Computed values

At the DFT-LDA level, SrCaI3Br [C2/m, no. 12] shows a hole effective mass mh* harmonically averaged over directions of 0.641 m_e.
At the r2SCAN meta-GGA level, AuCuHgGeS4 [I-4] (on the lattice of AuCuHgSiS4) (remark: without LO-TO splitting) shows a top zone-centre optical mode of 375 cm-1.
According to DFT-LDA, RbKNaAs [P6_3mc, no. 186] (remark: doubtful: the gap is so narrow that the bands may be inverted) has an electron effective mass of 0.10 m_e.
At the PET-MAD-S 1.6 (machine-learned potential) level, Al5As4Sb [R3m, no. 160] shows a formation enthalpy of -0.52 eV atom⁻¹.
According to PET-OMat-S (machine-learned potential), Cd2HgZn3S6 [P3m1, no. 156] has a GH of 23.05 GPa, a Young's modulus E in the Hill approximation of 61.09 GPa, a second-order elastic constant C11 of 86.79 GPa, a second-order elastic constant C12 of 43.92 GPa, a second-order elastic constant C13 of 38.23 GPa and a second-order elastic constant C33 of 111.5 GPa.
According to DFT (PBEsol), Ba2Cu3 [R-3m, no. 166] (remark: doubtful) has an intrinsic resistivity at 300 K of 30.9 μΩ·cm.
At the TM level, NbWSnP [Imm2, no. 44] shows a formation enthalpy of -0.23 eV atom⁻¹.
At the r2SCAN meta-GGA level, HgZn2CdSSe3 [Cm, no. 8] (+1.5% biaxial strain parallel to (001)) shows a lowest zone-centre optic mode frequency (negative when imaginary) of 27.35 cm-1.
According to r2SCAN meta-GGA, fergusonite LuTaO4 [C2/c, no. 15] (-0.8% biaxial strain parallel to (001)) has a strain energy Es of 1.298 meV atom⁻¹ and an average in-plane stress (σxx + σyy)/2 (tensile > 0) of -2.218 GPa.
At the r2SCAN meta-GGA level, NaCl-type GaN shows a volume of 9.4 Å³/atom. In the lab, GaN (P63mc) shows a volume of 11.52 Å³/atom (diffraction).
At the DFT (PBEsol) level, Hg4Se3Te [R3m] shows a second-order elastic constant C44 of 12.09 GPa, a Poisson's ratio (Hill) of 0.369, a vL (polycrystal) of 2.889 km s⁻¹, an isotropic aggregate VS of 1.316 km s⁻¹ and a Debye temperature derived from elastic moduli of 141.8 K.
According to HSE06 hybrid DFT, LaPd4Zn [Cmmm] (-3% biaxial strain in the (100) plane) (remark: without LO-TO splitting) has a top zone-centre optical mode of 261 cm-1.
According to rMS-RPBEl, Y3InN [Pm-3m, no. 221] has a formation enthalpy of -1.02 eV atom⁻¹.
At the BEEF-vdW level, SnGe3Si6 [Imm2] (remark: doubtful: the gap is so narrow that the bands may be inverted) shows an electron effective mass of 0.28 m_e.
According to PBEsol0, CuGaSeTe [I212121] (+1.6% biaxial strain in the (100) plane) has a theoretical minimum direct band gap of 1.570 eV. Experiment gives CuGaSeTe (I-42d) a band gap of 1.4 eV (film, optical transmittance and reflectance).
According to DFT (PBEsol), Ba2Y2AsP [Imma, no. 74] has a DOS near EF (about ±0.4 eV) of 1.034 states/eV per atom.
According to HSE06 hybrid DFT, MgHfAs2 [C2/m, no. 12] has a theoretical band gap of 0.00 eV.
According to OFR2, InAl3PSb3 [R3m, no. 160] has a formation enthalpy of -0.25 eV atom⁻¹.
At the r²SCAN-L level, VMoN2 [P312, no. 149] shows a theoretical band gap of 0.00 eV.
At the HSE06 hybrid DFT level, AgInSTe [I2_12_12_1, no. 24] shows a theoretical band gap of 1.16 eV.
At the PET-OMat-S (machine-learned potential) level, Y6ZnHg3In2 [I4mm] shows a bulk modulus K of 60 GPa.
At the HSE06 hybrid DFT level, CaPtSe6 [P-1, no. 2] shows a theoretical minimum direct band gap of 1.294 eV.
According to GFN1-xTB (tight binding), Pb5SeTe4 [C2/m] (+3% biaxial strain in the (010) plane) has a volume of 30.2 Å³/atom.
At the DFT (PBEsol) level, zinc blende CdS [F-43m, no. 216] shows a mean phonon thermal conductivity κph at a temperature of 300 K of 15.73 W/(m K) and an average κL at 300 K (isotopically pure) of 16.63 W/(m K). In the lab, CdS (P63mc) shows a thermal conductivity of 0.2 W/(cm K) (300 K).